DFT results

Formula; Space group; Case; experiment; Theory; Remark; Cell volume per atom [A^3/atom]
EuAgSeF; P4/nmm; -; volume 19.89 Å³/atom (293 K, diffraction); DFT-PBEsol; -; 19
Sc2C; P-3m1; -1.5% biaxial strain in the (0001) plane; -; r²SCAN+rVV10; -; 17
Bi3S3O2; I4/mmm; -; volume 20.31 Å³/atom (diffraction); rev-vdW-DF2; -; 21
Zr3TiSe8; Cmmm; +1.5% axial strain in the [010] direction; -; DFT (r2SCAN); -; 26
Sr4Sn3Si; Pmm2; +3% uniaxial strain along [001]; -; DFT-PBEsol; -; 33
SrPt2SiGe; I4mm; -; -; MACE-MPA-0 (machine-learned potential); -; 20
Mg2MnCdSeTe3; Pm; -; -; MACE-MPA-0 (machine-learned potential); not the ground state; 33
PbGeSeO6; P312; -; -; DFT (LDA); -; 12
rutile-type zirconium oxide; -; -; ZrO2 (P21/c): volume 11.73 Å³/atom (298 K, diffraction); MACE-MPA-0 (machine-learned potential); -; 13
BeCd6Se7; R3; -; -; DFT-PBEsol; -; 26
ScRhSnAl4; P4/mmm; -; -; DFT (LDA); -; 17
ScRhGeAl4; P4/mmm; -; -; DFT (r2SCAN); -; 17
Sb2As2Te3; Pm; at 6 GPa; -; r²SCAN+D3(BJ); -; 26
In4Al3NSb6; R3m; -; -; DFT-PBEsol; -; 29
FeCu2Ga; Fm-3m; 6 GPa; -; DFT-PBEsol; -; 12
CeWO4; C2/c; -; -; DFT-PBEsol; -; 13
NbSi3C4; R3m; -; -; SevenNet-l3i5 (machine-learned potential); -; 11
Zn3ScInSe6; R3; -; -; hybrid DFT (HSE06); -; 26
CsRbNaYCl6; F-43m; -1.6% (001) biaxial strain; -; DFT (LDA); -; 27
Ta3Pb; I-42m; -1.5% (110) biaxial strain; -; DFT-PBEsol; -; 19
CuBSSe; Cc; 16 GPa; -; DFT-PBEsol; -; 14
Zr2RuGe2; P4/mbm; -0.5% axial strain in the [110] direction; -; hybrid DFT (HSE06); -; 17
La3Cr2N6; I4/mmm; antiferromagnetic order between adjacent (100) planes; -; DFT-PBEsol; -; 13
CuScF4; P-43m; at 4 GPa; -; DFT (r2SCAN); -; 15
MoPt3; P63/mmc; -; -; hybrid DFT (HSE06); -; 15
TaNbCo3Al3; P4mm; -1% (001) biaxial strain; -; DFT-PBEsol; -; 14
NbNO2F6; C2/m; 0.5 GPa; -; rev-vdW-DF2; -; 13
RuCu3Al3; R3m; -; -; DFT (r2SCAN); -; 13
Mn6Ge2P; P-62m; spins ferromagnetic; -; SCAN+rVV10; doubtful: it relaxed to a cell whose proportions differ from the given one's by over 8%; 13
NbCoSi; F-43m; -; -; SevenNet-l3i5 (machine-learned potential); -; 15
Ni3Pt5Si4; I-42m; I-42m-ordered, unlike-pair fraction 42%; -; DFT (r2SCAN); -; 14
strontium tin oxide; Imma; +3.6% axial strain in the [010] direction; unstrained SrSnO3 (Pnma): volume 13.07 Å³/atom (diffraction); rigid-ion Morse (force field); -; 14